Calculated properties

HSE06+D3(BJ) predicts that In3GaSe2S2 (space group R3m) (at 1.5 GPa) has a theoretical E_gap of 1.54 eV. rev-vdW-DF2 gives Cr5Cu (space group Cmmm) a theoretical E_gap of 0.00 eV. HISS gives TaW3 (space group Immm) (-1% (001) biaxial strain) a theoretical E_gap of 0.00 eV. r2SCAN meta-GGA predicts that RbLiZnO2 (space group C2/m) has a theoretical E_gap of 2.82 eV. LAK gives Pd2Al (space group Cmc21) (lattice fixed to that of Au2Al) a theoretical E_gap of 0.00 eV. DFT (PBEsol) gives Zr2AuAg (space group P4/mmm) a theoretical E_gap of 0.00 eV. Measurements on Sc2O3 (Ia-3) find a band gap of 5.7 eV. GW (G0W0@r2SCAN) gives Gd2S3-type Sc2O3 (space group Pnma) a theoretical E_gap of 4.21 eV. HSE06 hybrid DFT gives Zn5SSe3Te (space group R3m) a theoretical E_gap of 0.00 eV. Measurements on RbYS2 (R-3m) find an optical gap of 4.04 eV (at room temperature, from photoluminescence excitation spectra, on an Eu-doped single crystal). HSE06 hybrid DFT predicts that RbYS2 (space group P63/mmc) has a theoretical E_gap of 3.34 eV. r2SCAN meta-GGA predicts that Ga3AlP2Sb2 (space group P3m1) (lattice fixed to that of Ga3AlP2As2) has a theoretical E_gap of 0.15 eV. Experimentally, unstrained Ag3Sb (phase not stated) has a band gap of 0 eV (metallic, no gap). HSE06 hybrid DFT predicts that Ag3Sb (space group Pmmn) (+2.25% (010) biaxial strain) has a theoretical E_gap of 0.00 eV. vdW-DF-cx gives Hf4C3N (space group P4/mmm) a theoretical E_gap of 0.00 eV. r2SCAN+D3(BJ) gives CdLa2VO6 (space group R-3) a theoretical E_gap of 0.67 eV. B1WC gives Cs2HOCl (space group P21/m) (lattice fixed to that of Rb2HOCl) a theoretical E_gap of 5.38 eV. DFT-LDA gives CuAgGa2Br8 (space group C2) (under 4.5 GPa) a theoretical E_gap of 1.60 eV. HSE06 hybrid DFT predicts that Mg2Cd2Zn2SO5 (space group C2) has a theoretical E_gap of 1.93 eV.